{"formula": "hcp indium", "experiment": "In (I4/mmm): volume = 26.14 Å³/atom (diffraction)", "xc": "HSE06", "atomic volume [Å3/atom]": 26.9}
{"formula": "As2STeSe", "sg": "No. 10", "xc": "optB86b-vdW", "conduction-band effective mass [m0]": 0.11}
{"formula": "HfZr2S2Se4", "sg": "No. 156", "case": "under 6 GPa", "xc": "LDA", "calculated energy band gap [eV]": 0.00}
{"formula": "Sc2CoIn", "sg": "No. 123", "case": "biaxial ε∥ = -0.5%, (100) plane", "xc": "HISS", "calculated energy band gap [eV]": 0.00}
{"formula": "ordered Ga0.8In0.2As", "sg": "No. 119", "experiment": "Ga0.8In0.2As (alloy, F-43m): band gap = 1.13 eV (film, 300 K, direct, epitaxial single crystal on (100) GaAs, n = 1e17 to 1e18 cm-3, electroreflectance)", "xc": "DD-r2SCANH", "calculated lowest direct band-gap energy E_dir [eV]": 0.957}
{"formula": "ordered Rb0.8Na0.2H", "sg": "No. 166", "xc": "PBEsol", "elastic stiffness constant C33 [GPa]": 27.08, "elastic stiffness constant C44 [GPa]": 11.36, "Poisson's ratio (Voigt–Reuss–Hill average)": 0.266, "polycrystalline P-wave velocity [km/s]": 2.992, "polycrystalline transverse sound velocity [km/s]": 1.689, "θD from the mean sound velocity [K]": 195.7}
{"formula": "ordered In0.5Ga0.25Al0.25P0.75Sb0.25", "sg": "No. 8", "case": "biaxial ε∥ = -1%, (001) plane", "xc": "HSE06", "lattice parameter along the a axis [angstrom]": 8.207, "unit cell dimension b [angstrom]": 8.135, "lattice parameter c [angstrom]": 5.929, "density ρ [g cm⁻³]": 4.539, "mean NN distance [angstrom]": 2.465, "min. Al–1NN distance [angstrom]": 2.399}
{"formula": "ordered Cs0.5K0.5Br", "sg": "No. 166", "case": "under 2 GPa", "xc": "r2SCAN+SOC", "calculated lowest direct band-gap energy E_dir [eV]": 5.021}